DFT results

Fe$_2$ScBa$_3$O$_9$ (P$\bar{3}$m1), neutral Fe vacancy (VFe), 30 atoms/cell by DFT-r2SCAN → density of states within about 0.4 eV of the Fermi level 0.234 states/eV per atom, spin polarisation near the Fermi level -80.71 %, net spin moment of the cell 12 μB, largest spin moment on one atom 2.414 μB
ReK$_3$H$_6$ (Fm$\bar{3}$m), (110) slab, slab thickness = 6.0 Å by PBEsol+SOC → electron affinity 2.02 eV
TiSn3S5Se3 (P1), neutral Sn vacancy (site 1 of 3), 24-atom cell, from the pure elements by DFT-r2SCAN (remark: doubtful: it includes the strain energy of another functional's geometry) → defect formation energy 3.19 eV
Ga$_2$AlLi$_3$O$_6$ (C2/m), neutral Ga antisite on the Li site (GaLi) (site 2 of 2), 36 atoms/cell by GW (G0W0@PBEsol) → calculated widest gap near the Fermi level 3.623 eV, calculated gap between filled and empty levels 3.035 eV
MoCu$_2$Te$_4$ (I$\bar{4}$), neutral Te vacancy (VTe), 35-atom supercell, elemental reference states by rVV10 → defect formation energy 2.46 eV
PtNbGe (P$\bar{6}$m2), neutral Nb vacancy (VNb), 36 atoms/cell by DFT (LDA) → density of states within about 0.4 eV of the Fermi level 0.586 states/eV per atom
CuCo$_2$Nb (Fm$\bar{3}$m), (110) slab, slab thickness = 10.2 Å by DFT-r2SCAN → density of states within about 0.2 eV of the Fermi level 0.748 states/eV per atom
CuIrBa (C2/m), (100) slab, slab thickness = 5.3 Å by r2SCAN+SOC (remark: doubtful: it includes the strain energy of another functional's geometry) → surface energy 0.62 J/m²
α-germanium(II) telluride, Fe at the Ge position (FeGe), x_Fe = 3.7% by DFT-HSE06 (remark: doubtful: the k-points may have missed a band edge, or a crossing of bands) → calculated widest gap near the Fermi level 1.165 eV, calculated gap between filled and empty levels 1.165 eV [observed: undoped GeTe (R3m): optical gap 0.5 eV]
Fe4Pt4Ni5 (P-1), Co substituting for Ni (next to 4 Fe and 8 Ni), 1 in 10 by DFT-PBEsol → density of states within about 0.4 eV of the Fermi level 0.906 states/eV per atom, spin polarisation near the Fermi level -44.31 %, net spin moment of the cell 33.47 μB, largest spin moment on one atom 2.926 μB
Cu$_3$PdBa$_2$Sb$_4$ (P$\bar{4}$m2) by DFT-r2SCAN (remark: doubtful) → density of states within about 0.4 eV of the Fermi level 0.370 states/eV per atom
Hf2Zr4GaSb2 (Amm2) by optB86b-vdW → density of states within about 0.4 eV of the Fermi level 0.456 states/eV per atom
HgBe$_2$CdTe$_4$ (I$\bar{4}$) by DFT-HSE06 → calculated band gap 2.02 eV
barium chromate(VI) (Cmcm), (100) slab, slab thickness = 7.7 Å by DFT-r2SCAN → ionization potential 7.41 eV
V$_5$Ba$_5$O$_{14}$ (P$\bar{3}$m1), N at the O position (N$_{\mathrm{O}}$) (2-fold site), 1 of 14 replaced by DFT-r2SCAN → substitution energy 3.01 eV
ZnRh$_2$Ba (R$\bar{3}$m) by DFT-r2SCAN → lattice constant a 4.450 Å, lattice constant c 16.46 Å, density 7.211 g/cm³, mean distance to the nearest neighbour 2.656 Å, shortest distance between two atoms 2.574 Å
RbKGeI$_4$ (Cmcm) by PET-MAD-S 1.6+D3(BJ) (machine-learned potential) (remark: doubtful: the cell and its end members may not have kept one structure) → energy of mixing from Rb2GeI4 and K2GeI4 in the I4/mmm structure 0.904 meV/atom
Ti$_3$S$_4$Te$_2$ (C2/m) by DFT (LDA) → volume 21.0 Å³ per atom
GaRuSr$_2$ (R3m) by DFT-r2SCAN → volume 33.0 Å³ per atom
SnHfO$_4$ (I$\bar{4}$m2), neutral Sn vacancy (VSn), 30 atoms/cell by DD-r2SCANH → calculated gap between filled and empty levels 3.732 eV, net spin moment of the cell 4 μB, largest spin moment on one atom 0.704 μB
Mn$_2$PbI$_6$ (C2/m) by HSE06+D3 → calculated band gap 3.46 eV
LaRu2B2 (Fddd), (010) surface, 4.5 Å film by HSE03 (remark: doubtful: it includes the strain energy of another functional's geometry) → surface energy 1.89 J/m²
YScIr (P-62m), (10-10) surface, 6.1 Å film by DFT-PBEsol → work function 3.13 eV
silver aluminum disulfide (P3m1) by DFT-PBEsol → lattice constant a 3.496 Å, lattice constant c 6.754 Å [observed: a = 3.5, c = 6.84 Å (diffraction)]